alpha-Zr in P63/mmc by DFT-PBEsol => volume 22 Å³/atom [lab value: volume 23.28 Å³/atom (diffraction)]
NiCu2Zn in P4/mmm, No. 123 by DFT-PBEsol => volume 11 Å³/atom [lab value: volume 12.01 Å³/atom (diffraction)]
LuBiSc2O6 in R32, No. 155 by PW91 => volume 13 Å³/atom
zincite (zinc monoxide) by DFT-PBEsol => volume 12 Å³/atom [lab value: volume 11.80 Å³/atom (diffraction)]